formula, space group, system, theory, remark, computed bandgap energy [eV], expt.
HfGeSi2O8, #156, -, LDA, -, 4.13, -
PbZnI4, P3m1, on the lattice of PbCdI4, optB88-vdW+U, -, 1.49, -
AgInClBr, #38, -, TPSS, -, 1.21, -
BaPbZr2O6, #107, -, PBEsol, -, 3.30, -
CdSnO2, #99, -, LDA, -, 0.49, -
Y2Ge2Te5, #156, P3m1 order with 43% unlike pairs, HSE06@PBE, -, 0.53, -
MgCd2Zn5Te8, P3m1, -, HSE06@PBE, -, 1.63, -
SnPtSe4, -, 2D form, PBE0@PBE, -, 2.18, -
rock-salt niobium(IV) carbide, #225, +1.6% biaxial strain in the (001) plane, PBE, -, 0.00, "unstrained NbC (NaCl type, Fm-3m): band gap = 0 eV (a metal, no gap)"
Ga5PAs4, I-4, +0.75% biaxial strain in the (001) plane, PBE0, -, 1.80, "GaP0.2As0.8 (alloy, F-43m): band gap = 1.67 eV (polycrystal, 1e+17 carriers per cm³, 300 K, direct, electroreflectance)"
ZrCoGe2Si2, R3m, on the lattice of TiCoGe2Si2, r2SCAN, -, 0.00, -
ordered Na0.5Li2.5P, #156, +1% biaxial strain in the (0001) plane, HSE06@PBE, -, 1.61, -
ordered Sn0.75Si0.25C, #215, +0.8% biaxial strain in the (001) plane, HSE06@PBE, -, 2.26, -
Pb4As2S5Te2, #166, -, HSE06, -, 0.58, -
As3N5, #44, on the lattice of P3N5, LDA, -, 1.76, -
In3P2As, #156, -1% biaxial strain in the (0001) plane, PBE0, -, 1.83, -
geikielite (magnesium metatitanate), -, +2% biaxial strain in the (0001) plane, WC, -, 3.45, unstrained MgTiO3 (R-3): band gap = 3.7 eV (298 K)
MnFeCo3Ni3, P-4m2, -, WC, -, 0.00, -
MnCoSb2As2, #6, at 4 GPa, LDA, -, 0.00, -
Ba2SbVO6, #225, -, LAK, -, 0.00, -
C, Fd-3m, at 9 GPa, r2SCAN, -, 4.37, "C (diamond, Fd-3m) at ambient pressure: band gap = 5.5 eV"
SnTiC2, R-3m, at 3 GPa, PBE+SOC, -, 0.00, -
Ca2TiGeN4, #82, -, PBEsol, -, 2.81, -
Ca2LaCP, #99, +1.5% biaxial strain in the (001) plane, LAK, doubtful: so small a gap may close between the k-points, 0.09, -
HAlO2, -, "sheet, +2.4% uniaxial strain in its plane, at right angles to a shortest lattice vector, other dimensions held", HSEsol, "doubtful: the run may have ended in a false, metastable or unconverged electronic or spin state", 5.90, -
CdSnSe2, #99, -, HSE06, -, 0.00, -
MgSiN2, P3m1, -, r2SCAN, -, 1.74, MgSiN2 (Pna21): band gap = 5.6 eV (X-ray emission and absorption)
cubic perovskite lead titanium oxide, -, started as Pm-3m, LDA, -, 1.53, -
ordered CdS0.5Se0.5, #160, -, PBE, -, 0.62, -
potassium lutetium sulfide (KLuS2), #166, -1.5% biaxial strain in the (10-10) plane, PBEsol+D3(BJ), -, 1.80, "KLuS2 (R-3m): optical gap = 4.03 eV (at room temperature, by photoluminescence excitation, on Eu-doped single-crystalline platelets)"
BiSe, P63/mmc, -, PBE+rVV10L, -, 0.00, -
La2SSe2, #187, -1% biaxial strain in the (10-10) plane, HSE06@PBE, -, 2.20, -